Computed values

1. B5Al2Sb7 in I-4m2: PET-OMat-S (machine-learned potential) Hill-averaged shear modulus G_H 44.08 GPa, Young's modulus (Voigt–Reuss–Hill average) 111.0 GPa, C11 144.4 GPa, C12 26.33 GPa, C13 54.59 GPa, C33 134.1 GPa
2. CrCo5 in Cmmm: optB88-vdW (remark: doubtful) DOS within ~0.2 eV of E_F 1.388 states/eV per atom, spin polarisation in the vicinity of the Fermi level -27.73 %, largest local magnetic moment (spin contribution) 1.355 μB
3. Al2B2PAs3 in Cm: RPA@r²SCAN formation energy per atom -0.22 eV atom⁻¹
4. La2P in I4/mmm: r²SCAN lattice parameter a 4.392 Å, c-axis lattice parameter 17.05 Å, density 6.236 g/cm³, average distance from each atom to its closest neighbor 3.107 Å, minimum first-shell distance around La 3.106 Å, longest center-to-vertex distance in the La coordination polyhedron 3.204 Å
5. Sc6Bi2SbS3 in C2/m: r²SCAN average volume per atom 21.7 Å³ per atom
6. ScCr5 in C2/m: HSE formation energy per atom 1.17 eV atom⁻¹
7. Zn4SSe3 in Amm2: r²SCAN lattice parameter a 3.959 Å, cell parameter along the b axis 7.914 Å, c-axis lattice parameter 11.19 Å, density 5.027 g/cm³, average distance from each atom to its closest neighbor 2.394 Å, minimum first-shell distance around S 2.354 Å
8. YGe3 in Cmcm, +1% biaxial strain in the (100) plane: r²SCAN computed bandgap energy 0.00 eV
9. V3NbMn2 in P4/mmm: GGA-PBEsol DOS within ~0.2 eV of E_F 0.702 states/eV per atom, Hill-averaged shear modulus G_H 67.12 GPa, Young's modulus (Voigt–Reuss–Hill average) 183.2 GPa, C11 393.8 GPa, C12 137.0 GPa, C13 184.5 GPa
10. C8H6Cl2N2 in Pca21: rVV10 average volume per atom 11.0 Å³ per atom; vs observed: volume 11.31 Å³/atom (293 K, diffraction)
11. Ti2Cu3 in I4/mmm: GGA-PBEsol formation energy per atom -0.08 eV atom⁻¹; vs observed: formation enthalpy -46.8 kJ/mol, or -0.09701 eV/atom (calorimetry)
12. Cr3Ti4 in I4/mmm: PET-OMat-S (machine-learned potential) Hill-averaged shear modulus G_H 21.35 GPa, Young's modulus (Voigt–Reuss–Hill average) 60.70 GPa, C11 218.5 GPa, C12 93.94 GPa, C13 95.02 GPa, C33 167.8 GPa